Calculated properties

[PBEsol] Au3SbBi2 [Cmcm, no. 63], (100) surface, 20.4 Å thick layer: computed VBM–CBM gap = 0.00 eV
[HSE06] FrYO2 [P63/mmc, no. 194], (11-20) surface, 5.3 Å thick layer: computed VBM–CBM gap = 2.33 eV
[HSE06] LaCrAs2 [R-3m, no. 166], (11-20) surface, 6.0 Å thick layer: computed VBM–CBM gap = 0.00 eV
[r²SCAN] Cu2CdSiTe4 [Pmn21, no. 31]: computed VBM–CBM gap = 0.81 eV
[HISS] B3N2P [I-4m2, no. 119], (100) surface, 5.5 Å thick layer: computed VBM–CBM gap = 1.53 eV
[HSE06] Cd6SSe4Te [C2, no. 5]: computed VBM–CBM gap = 1.46 eV
[HSE06] CaMgAuAl [C2/m, no. 12], (001) surface, 15.1 Å thick layer: computed VBM–CBM gap = 0.00 eV
[HSE06] Nb5W4 [I4/mmm, no. 139], (100) surface, 9.7 Å thick layer: computed VBM–CBM gap = 0.00 eV
[PBEsol] KCNSe [P21/c, no. 14], (010) surface, 3.7 Å thick layer: computed VBM–CBM gap = 3.67 eV
[HSE06] BaAgBiSe3 [P21/m, no. 11]: computed VBM–CBM gap = 1.51 eV
[vdW-DF-C09] Sn2InSbTe5 [Cmc21], sheet, 1 layer: computed VBM–CBM gap = 0.54 eV
[LDA] CsRb2Ag3As2 [R-3m]: computed VBM–CBM gap = 1.00 eV
[r²SCAN] Tl3SeF [P21/m], (010) surface, 4.2 Å film: computed VBM–CBM gap = 2.28 eV
[HSE06] RbSc5Te4Se4 [Cm]: computed VBM–CBM gap = 1.32 eV
[HSE12s] TiVRuSn [F-43m, no. 216], (110) surface, 8.9 Å thick layer: computed VBM–CBM gap = 0.00 eV
[PBEsol+SOC] Mn2Pd3Au6 [C2/m, no. 12], (001) surface, 9.8 Å thick layer: computed VBM–CBM gap = 0.00 eV
[LDA] CsVS3 [P-1, no. 2]: computed VBM–CBM gap = 0.00 eV
[N12] scheelite-type YVO4: computed VBM–CBM gap = 2.77 eV; vs experimental value: YVO4 (I41/amd): optical gap = 3.78 eV (at an unstated temperature, by optical absorption, on a single crystal)
[mBEEF] Pb3O4 [P42/mbc]: computed VBM–CBM gap = 1.38 eV; vs experimental value: band gap = 2.25 eV (red lead)
[HSE12s] La4YGa5 [P4/mmm, no. 123], (101) surface, 3.6 Å thick layer: computed VBM–CBM gap = 0.00 eV
[HSE06] CdBe2S3 [Cc, no. 9]: computed VBM–CBM gap = 4.00 eV
[HSE12s] RuNi4Al5 [C2/m, no. 12], (100) surface, 11.8 Å thick layer: computed VBM–CBM gap = 0.00 eV
[HISS] AuIn8 [I4/mmm, no. 139], (100) surface, 9.8 Å thick layer: computed VBM–CBM gap = 0.00 eV
[BEEF-vdW] Zr2Co2Al [C2/m, no. 12]: computed VBM–CBM gap = 0.00 eV